Calculated properties

formula  symmetry  method  volume [Å³ per atom]  lab value
monoclinic LaHgO2Cl  P21/m  r2SCAN  20  -
Ba5Sb3H  I4/mcm  r2SCAN+rVV10  38  -
trigonal Cs2PuF6  P-3m1  r2SCAN+U  21  -
rhombohedral Rh3Zn2Ge2  R-3m  r2SCAN  15  -
C7H5O2Cl  P-1  r2SCAN+rVV10  10  volume 11.37 Å³/atom (296 K, diffraction)
Sr2Pd4AsP3  P-4m2  r2SCAN  19  -
monoclinic PdSnSe4  P2/m  r2SCAN+rVV10  23  -
orthorhombic CsNa2Gd2(BO3)(PO4)2  Cmcm  r2SCAN  15  -